compound & symmetry & method & remark & ω_max(Γ) [cm⁻¹] & experimental value \\
\hline
P4Si2TeZn3 & No. 5 & r²SCANh & without LO-TO splitting & 497 & - \\
Ge2HgO7Si2 & No. 2 & HSE & without LO-TO splitting & 1166 & - \\
LiI (lithium iodide) & No. 129 & r²SCAN+D4 & without LO-TO splitting & 293 & LiI (Fm-3m): highest zone-centre phonon 144 cm⁻¹ (film, far-infrared transmission) \\
rhodium tungsten oxide Rh2WO6 & No. 136 & r²SCAN+U & without LO-TO splitting & 829 & - \\